Crystal, Space group, Method, Computed widest gap near the Fermi level [eV], Computed gap between filled and empty levels [eV], observed
GaAlO₃, #161, PBE0, 6.510, 6.510, "GaAlO3 (alloy, R-3c): band gap 6.45 eV (film, XPS energy-loss onset)"
Sc₂InN₃, #164, HSE06, 1.547, 1.547, -